{"compound": "orthorhombic HgSO4", "space_group": "No. 31", "method": "PBE+D3", "volume per atom [Å3/atom]": 13.2, "observed": "volume = 12.59 Å³/atom (diffraction)"}
{"compound": "CsCl-type CsI", "method": "revPBE+D3", "elastic stiffness constant C33 [GPa]": 21.5, "elastic stiffness constant C44 [GPa]": 5.8, "elastic stiffness constant C66 [GPa]": 5.8, "observed": "C44 = 6.44 GPa (CsCl type, single crystal, 286 K, adiabatic)"}
{"compound": "tetragonal SrWO4", "method": "PBE+U", "static dielectric constant ε0": 9.7, "observed": "static permittivity = 8.1 (scheelite, ceramic, at microwave frequency)"}
{"compound": "cubic ZnCr2O4", "space_group": "No. 227", "method": "PBE+D3", "formation energy per atom [eV per atom]": -1.88, "observed": "formation enthalpy = -1550 kJ/mol (298 K, thermochemical tables)"}
{"compound": "Na2MoO4", "space_group": "Fd-3m", "method": "B3LYP", "calculated electronic band gap [eV]": 6.30, "observed": "optical gap = 4.57 eV (absorption edge from [F(R)hv]^2 plot, UV-Vis diffuse reflectance)"}
{"compound": "monoclinic MnSiO3", "space_group": "No. 14", "method": "MS2", "spin moment of manganese [μB]": 4.14}
{"compound": "monoclinic Bi2CdS4", "space_group": "No. 12", "method": "LAK", "lattice parameter a [Å]": 13.421, "b [Å]": 4.056, "unit-cell parameter c [Å]": 15.342, "angle β between lattice vectors a and c [°]": 115.50, "observed": "a = 13.12, b = 3.986, c = 14.623 Å (single crystal, 296.2 K, single-crystal X-ray diffraction, on the paper's own axes)"}
{"compound": "BaCoF4", "space_group": "Cmc21", "method": "HSE", "remark": "in its own antiferromagnetic order", "magnetic moment per atom [μB/atom]": 0.00}